First-principles data

Within DFT (r2SCAN), rhombohedral chromium(III) selenide ((0001) in-plane biaxial strain of +2.4%) is found to have a largest atomic spin magnetic moment of 3.231 μ_B. As measured, unstrained Cr2Se3 (R-3) has an ordered moment of 2.6 μB (for Cr, 6.5 K, quoted from the magnetic structure study of Adachi et al.).